cubic perovskite RbVF3: theory against experiment

Néel temperature: calculated: r²SCAN+U 90 K; r²SCAN+U+rVV10 fit to orders, Monte Carlo 98 K | measured: 130 K (cubic perovskite)
Curie-Weiss temperature: calculated: r²SCAN+U+rVV10 fit to orders -137 K; r²SCAN+U -126 K | measured: -190 K (cubic perovskite, magnetic susceptibility)
Lattice constant a: calculated: DFT-PBE 4.228 Å; DFT-PBEsol 4.135 Å; DFT-r2SCAN 4.17 Å | measured: 4.17 Å; 4.182 Å (diffraction)